Simulation summary

HgMn$_3$STe$_3$ in #38 (lattice fixed to that of HgZn$_3$STe$_3$) was studied in DFT (r2SCAN), where its lowest optical-branch frequency at the BZ center (negative for an imaginary mode) equals 12.92 cm-1.
Ag2CdSiSe2Te2 in C2 was studied in DFT (r2SCAN), where its theoretical band-gap energy equals 0.77 eV.
In$_2$Al$_2$P$_3$As in #160 (-1% [0001] uniaxial strain) was studied in mBEEF, where its strain-induced change in total energy equals 0.899 meV per atom and its uniaxial stress σ (positive in tension) equals -1.216 GPa.
Experimentally, CO2 (alpha-CO2 (cubic), Pa-3) has a highest zone-centre phonon of 2344 cm⁻¹ (film, 65 K, infrared transmission spectroscopy). Within DFT (r2SCAN), carbon dioxide in #5 (under biaxial strain of -3% in the (001) plane) (remark: without LO-TO splitting) is found to have a highest Γ-point phonon frequency of 1356 cm-1.
Within hybrid DFT (HSE06), Ge$_3$SnO$_8$ in #12 is found to have a theoretical minimum direct band gap of 3.256 eV.
Within DFT (LDA), the strontium magnesium oxide Sr$_3$MgO$_4$ in #65 (remark: doubtful: it includes the strain energy of another functional's geometry) is found to have a ΔH$_f$ of -2.94 eV/atom.
Within BLYP, Ba2NF in R-3m (+1.6% biaxial strain in the (0001) plane) is found to have a strain-induced change in total energy of 4.004 meV per atom and a half-trace of the in-plane stress tensor (compression negative) of 1.602 GPa.
the Ti-V-Pd compound Ti$_4$VPd$_3$ in #123 was studied in HISS, where its volume per atom equals 15.2 A^3/atom.
Within DD-RSH-CAM, the lithium cadmium gallium telluride LiCd$_2$GaTe$_4$ in #121 (at p = 1.5 GPa) is found to have a theoretical band-gap energy of 2.48 eV.
Within DFT (r2SCAN), the Ti-In-Sn compound TiInSn in #63 is found to have a theoretical density of 7.523 g/cm³, an average distance from each atom to its closest neighbor of 2.896 Å, a unit-cell parameter a of 4.071 Å, a b lattice parameter of 14.90 Å, a cell parameter along the c axis of 4.097 Å and a Ti-site bond length averaged over the 12 nearest neighbours of 3.098 Å.
the V-W compound VW$_3$ in #71 was studied in MACE-MPA-0 (machine-learned potential), where its lowest optical-branch frequency at the BZ center (negative for an imaginary mode) equals 154.8 cm-1.
ZnAlSiN3 in P21 was studied in hybrid DFT (HSE06), where its volume per atom equals 10.3 A^3/atom.
Within DFT (PBEsol), titanium aluminide in #63 is found to have a volume per atom of 16.1 A^3/atom.
bismuth tungstate in #41 (at p = 4 GPa) was studied in DD-PBE0+SOC, where its theoretical band-gap energy equals 3.11 eV.
Na$_2$Ca$_2$SbBi in #99 was studied in SevenNet-0 (machine-learned potential) (remark: without LO-TO splitting), where its highest Γ-point phonon frequency equals 180 cm-1.
the Co-Ni compound CoNi$_5$ in #123 was studied in DFT (r2SCAN), where its density of electronic states g(E) within roughly 0.2 eV on either side of the Fermi level equals 1.064 states/eV per atom, its spin polarisation near the Fermi level equals -75.72 % and its largest single-site spin moment (m$_{max}$) equals 1.983 μ_B.
Experiment gives BeSe (F-43m) a highest zone-centre phonon of 501 cm⁻¹ (film, Raman scattering). zinc-blende BeSe in F-43m (at 5 GPa) was studied in DFT (PBEsol) (remark: without LO-TO splitting), where its highest Γ-point phonon frequency equals 551 cm-1.
the Ru-Ni compound RuNi$_8$ in #139 was studied in DFT (LDA) (remark: doubtful: it includes the strain energy of another functional's geometry), where its ΔH$_f$ equals 0.08 eV/atom.
In the lab, Nb2N (phase not stated) shows a density of 8.33 g/cm³ (300 K, 32.4 at.% N, nitrided powder). diniobium nitride in #194 was studied in DFT (PBEsol), where its theoretical density equals 8.324 g/cm³, its average distance from each atom to its closest neighbor equals 2.209 Å, its unit-cell parameter a equals 2.925 Å, its cell parameter along the c axis equals 10.76 Å and its Nb-site bond length averaged over the 3 nearest neighbours equals 2.209 Å.
the strontium vanadium tungsten oxide Sr$_2$VWO$_6$ in #225 was studied in MACE-MPA-0 (machine-learned potential) (remark: not the ground state), where its volume per atom equals 13.2 A^3/atom.
Li$_2$GeSiS$_4$ in #42 was studied in DFT (LDA) (remark: doubtful: it includes the strain energy of another functional's geometry), where its ΔH$_f$ equals -0.92 eV/atom.
C$_5$Ge$_3$Si$_2$ in #160 was studied in hybrid DFT (HSE06), where its theoretical band-gap energy equals 0.00 eV.
TiTa$_2$CN$_2$ in #156 was studied in DFT (PBEsol), where its net magnetic moment μ equals 0.09 μB per atom.
Within r²SCAN+D3(BJ), Zr2S3Te in Pm (remark: without LO-TO splitting) is found to have a highest Γ-point phonon frequency of 318 cm-1.